Simulation summary

With GW (G0W0 from PBE), we obtain for Bi2O2Se (bismuth oxyselenide) (I4/mmm, no. 139) a calculated E_gap of 1.1 eV. Calculations on 2H-silicon carbide (P63mc, no. 186) (ε_biax = -1.5% in the (0001) plane) with WC yield a calculated E_gap of 2.0 eV. Experimentally, unstrained SiC (2H, P63mc) has a band gap of 3.3 eV. Calculations on Pt2Cu (P-3m1) with DFT-PBEsol yield a calculated E_gap of 0.0 eV. With DFT-PBEsol, we obtain for zinc-blende InP (F-43m) (at 4 GPa) a calculated E_gap of 0.8 eV. In the lab, InP (cubic, F-43m) at ambient pressure shows a band gap of 1.34 eV (293 K). Calculations on FeAs2 (Pnnm) with GW (G0W0 from PBEsol) yield a calculated E_gap of 0.4 eV. In experiments on it, the band gap is 0.2 eV (marcasite/loellingite type, 300 to 550 K, thermal gap, from slope Eg/2kT, resistivity vs temperature). With GW (G0W0 from PBE), we obtain for beta-lithium antimonide a calculated E_gap of 1.3 eV. Experiment gives it a band gap of 1.25 eV (β). With GW (G0W0 from PBE), we obtain for NiAs-type magnesium selenide a calculated E_gap of 3.6 eV. Measurements on MgSe (zinc blende, F-43m) find a band gap of 4.05 eV (300 K). With AM05, we obtain for B2 IrAl (Pm-3m) (at 4 GPa) a calculated E_gap of 0.0 eV. With PBEsol+SOC, we obtain for antiperovskite Sc3InC a calculated E_gap of 0.0 eV. Calculations on wurtzite AlN (P63mc) (+3% biaxial strain in the (0001) plane) with HSE06@PBE yield a calculated E_gap of 4.9 eV. As measured, unstrained AlN (wurtzite, P63mc) has a band gap of 6.1 eV (0 K). Calculations on vacancy-ordered double perovskite cesium hexaiodoplatinate with HSE06@PBE yield a calculated E_gap of 1.3 eV. In experiments on it, the optical gap is 1.3 eV (powder, UV-vis-NIR with integrating sphere). Calculations on TiTaWC3 (I4mm, no. 107) with DFT-PBEsol yield a calculated E_gap of 0.0 eV.